Simulation summary

At the HSE06@PBE level, AlB5N6 (P3m1) (+2% uniaxial strain along [1-100]) shows a computed band-gap energy of 4.83 eV.
At the PBEsol level, Zr5C2O3 (R-3m) shows a computed band-gap energy of 0.00 eV.
At the vdW-DF-C09 level, Bi8 Te9 (R-3m, No. 166) (biaxially strained by +2% in the (0001) plane, cell otherwise fixed) shows a computed band-gap energy of 0.00 eV.
According to HSE06, ZrNbCN (P4/mmm) has a computed band-gap energy of 0.00 eV.
At the PBE0@PBE level, boron phosphide (R-3m, No. 166) shows a computed band-gap energy of 2.06 eV. As measured, BP (adamantine, F-43m) has a band gap of 2.0 eV (300 K).
At the LDA level, lead scandium niobate (Pmm2, No. 25) shows a computed band-gap energy of 2.27 eV. Experimentally, Pb2ScNbO6 (alloy, Pm-3m) has a band gap of 3.2 eV (optical absorption edge).
At the PBEsol level, LaSbSc2O6 (R32) (at 16 GPa) shows a computed band-gap energy of 0.98 eV.
According to optB88-vdW, Nb1 S8 Ta3 (Pmm2, No. 25) ((010) in-plane biaxial strain of +0.5%) has a computed band-gap energy of 0.00 eV.
According to HSE06@PBE, PbWO5 (Pc) has a computed band-gap energy of 1.33 eV.
At the GW (G₀W₀@PBE) level, α-quartz silica (P3_121, No. 152) shows a computed band-gap energy of 8.70 eV. In the lab, it shows a band gap of 9.0 eV (quartz, approximate).
According to rev-vdW-DF2, Hf2 S1 Se5 Zr1 (P3m1, No. 156) ((0001) in-plane biaxial strain of +1%) has a computed band-gap energy of 0.32 eV.
At the LDA level, As3 Ga2 In1 (P6_3mc, No. 186) shows a computed band-gap energy of 0.00 eV.
According to PBE+D3(BJ), Ga1 In3 S2 Se2 (R3m, No. 160) ((0001) in-plane biaxial strain of -1.5%) has a computed band-gap energy of 0.88 eV.
According to HSE06@PBE, zinc-blende GaAs (F-43m) has a computed band-gap energy of 0.87 eV. When GaAs (F-43m) is measured, the band gap is 1.35 eV (ZnS type, 298 K).
According to r2SCAN, Pt1 S4 Sn1 (P3m1, No. 156) has a computed band-gap energy of 1.15 eV.
According to HSE06, tetragonal BaTiO3 (P4mm) (-1% uniaxial strain along [001]) has a computed band-gap energy of 3.22 eV. Measurements on unstrained BaTiO3 (perovskite, P4mm) find a band gap of 3.3 eV (approximate).
According to revPBE+D3(BJ), Al1 Cu6 Sn1 (Pmm2, No. 25) (+1.5% uniaxial deformation along [001]) has a computed band-gap energy of 0.00 eV.
According to r2SCAN, Ge2 Pb1 Si1 (P3m1, No. 156) ((0001) in-plane biaxial strain of +1.6%) has a computed band-gap energy of 0.00 eV.
At the LAK level, As1 Ga2 In1 P2 (Imm2, No. 44) shows a computed band-gap energy of 1.70 eV.
According to r2SCANh, Li1 O8 Sb3 (P2_1/c, No. 14) (under 3 GPa pressure) has a computed band-gap energy of 2.74 eV.
According to rev-vdW-DF2, Al5 Co2 (C2/m, No. 12) ((100) in-plane biaxial strain of +1.6%) has a computed band-gap energy of 0.00 eV.
According to r2SCAN, Au1 Pd1 Sn8 (C222, No. 21) ((001) in-plane biaxial strain of -1.5%) has a computed band-gap energy of 0.00 eV.
At the LDA level, Al8 Rb1 Y1 (C2/m, No. 12) shows a computed band-gap energy of 0.00 eV.
At the PBE level, ThCr2Si2-type BaNi2As2 (+1% uniaxial deformation along [001]) shows a computed band-gap energy of 0.00 eV. As measured, unstrained BaNi2As2 (I4/mmm) has a band gap of 0 eV (metallic, no gap).